First-principles data

HfNbO4 [I41md], (100) surface, ending in O over HfNbO2, from the bulk band edges
functional: DFT (r2SCAN)
ionization potential (IP): 4.14 eV

monoclinic CaGe2O5(110) slab, O termination above CaGeO, from the bulk band edges
functional: hybrid DFT (HSE06)
ionization potential (IP): 8.65 eV

rhombohedral AlCr3VS8(12-32) slab [R3m, #160], CrS2 (out of CrVS4) termination above CrS2 (out of Cr2S3) and Al, from the bulk band edges
functional: hybrid DFT (HSE06)
ionization potential (IP): 6.47 eV

hexagonal Mo2Se3S(0001) slab [P-6m2, #187], Se termination above Mo, Se, Se, Mo, Se and Se, from the bulk band edges
functional: r2SCAN+rVV10
ionization potential (IP): 5.25 eV

Sb2AsS2 [C2/m], (100) surface, ending in Sb over S and AsS, from the bulk band edges
functional: hybrid DFT (HSE06)
ionization potential (IP): 4.18 eV

orthorhombic Sr4AlTaO8(010) slab [Cmmm, #65], Sr2O2 termination above AlTaO4, from the bulk band edges
functional: hybrid DFT (HSE06)
ionization potential (IP): 4.51 eV

Mg2SnGeP4 [I-4], (001) surface, ending in half a plane of P over MgGe, from the bulk band edges
functional: hybrid DFT (HSE06)
ionization potential (IP): 5.98 eV

CaMgOS [Pca21], (010) surface, ending in CaS over MgO, from the bulk band edges
functional: hybrid DFT (HSE06)
ionization potential (IP): 5.74 eV

monoclinic LuYO3(110) slab [C2, #5], YO3 termination above Lu3O3, from the bulk band edges
functional: hybrid DFT (HSE06)
ionization potential (IP): 6.00 eV

monoclinic europium aluminum borate(110) slab [C2, #5], O termination above O, B and EuO, from the bulk band edges
functional: hybrid DFT (HSE06)
ionization potential (IP): 7.89 eV

natalyite (NaVSi2O6), (110)-oriented surface, O termination above VO, from the bulk band edges
functional: hybrid DFT (HSE06)
ionization potential (IP): 6.58 eV

monoclinic Ca2ScTaN4(111) slab [P2/m, #10], 2 N termination above Ca2ScTa, from the bulk band edges
functional: hybrid DFT (HSE06)
ionization potential (IP): 3.61 eV

rhombohedral potassium hexafluoroaurate(11-20) slab [R-3m, #166], 2 F termination above KAuF2, from the bulk band edges
functional: DFT (r2SCAN)
ionization potential (IP): 9.55 eV

Ba2CaWN4 [Fddd], (001) surface, ending in Ba over Ca, from the bulk band edges
functional: DFT (r2SCAN)
ionization potential (IP): 2.19 eV

thallium(I) nitrate-III(010) slab [Pnma, #62], half a layer of Tl termination above O, N2O4, O, 2 Tl and O, from the bulk band edges
functional: hybrid DFT (HSE06)
ionization potential (IP): 6.89 eV

monoclinic CoGeS(010) slab [P21/c, #14], GeS termination above Co, from the bulk band edges
functional: DFT (r2SCAN)
ionization potential (IP): 4.99 eV

rhombohedral Sr3In(BO3)3(11-20) slab [R-3, #148], SrO termination above Sr, from the bulk band edges
functional: DFT (r2SCAN)
ionization potential (IP): 4.37 eV

Dy2O3 [P-3m1], (10-11) surface, ending in half a plane of O over Dy, from the bulk band edges
functional: hybrid DFT (HSE06)
remark: 4f levels left out
ionization potential (IP): 6.89 eV

Cu2Ga2SeS3 [C2], (11-1) surface, ending in CuGaSeS over GaS2, from the bulk band edges
functional: DFT (r2SCAN)
ionization potential (IP): 5.27 eV

β-zinc pyrophosphate(010) slab [C2/m, #12], Zn termination above 2 O, from the bulk band edges
functional: DFT (r2SCAN)
ionization potential (IP): 7.17 eV

rhombohedral Sr7CaPt2O12(11-20) slab [R32, #155], 2 Sr termination above 2 O, from the bulk band edges
functional: hybrid DFT (HSE06)
ionization potential (IP): 4.19 eV

alpha-uranium oxytetrafluoride(11-20) slab, F termination above UOF2, from the bulk band edges
functional: hybrid DFT (HSE06)
ionization potential (IP): 11.62 eV

quadruple perovskite CaCu3Mn4O12(110) slab, 2 O termination above O, from the bulk band edges
functional: DFT (r2SCAN)
ionization potential (IP): 6.03 eV

cubic Ca6HfO8(210) slab [Fm-3m, #225], HfO2 (out of Ca2HfO2) termination above O, from the bulk band edges
functional: hybrid DFT (HSE06)
ionization potential (IP): 6.10 eV

antiperovskite Ca3PbO(111) slab, half a layer of O termination above Ca3Pb, from the bulk band edges
functional: DFT (r2SCAN)
ionization potential (IP): 3.44 eV

monoclinic TeSeO(10-1) slab [P21/m, #11], Te termination above O, from the bulk band edges
functional: r2SCAN+rVV10
ionization potential (IP): 5.45 eV

monoclinic Zn3Mo2O9(100) slab [P21/m, #11], O termination above Mo, from the bulk band edges
functional: hybrid DFT (HSE06)
ionization potential (IP): 8.69 eV

monoclinic manganese selenite(010) slab [P21/c, #14], Se (out of SeO) termination above half a layer of Mn2O4, O (out of SeO), O, Mn, O, SeO, SeO, O, Mn, O and SeO, from the bulk band edges
functional: hybrid DFT (HSE06)
ionization potential (IP): 6.65 eV

ZnSnP2 [P-4m2], (110) surface, ending in half a plane of P over ZnSn, from the bulk band edges
functional: DFT (r2SCAN)
ionization potential (IP): 5.43 eV
measured: ZnSnP2 (I-42d): ionisation energy = 5.2 eV

monoclinic C16H12CdCl2N4O2(001) slab [C2/c, #15], H termination above H and H, from the bulk band edges
functional: hybrid DFT (HSE06)
ionization potential (IP): 5.99 eV

perovskite cesium cadmium fluoride(100) slab, CsF termination above CdF2, from the bulk band edges
functional: DFT (r2SCAN)
ionization potential (IP): 5.94 eV

Sr2GeO4 [Fddd], (001) surface, ending in 2 O over Sr2Ge, from the bulk band edges
functional: hybrid DFT (HSE06)
ionization potential (IP): 7.25 eV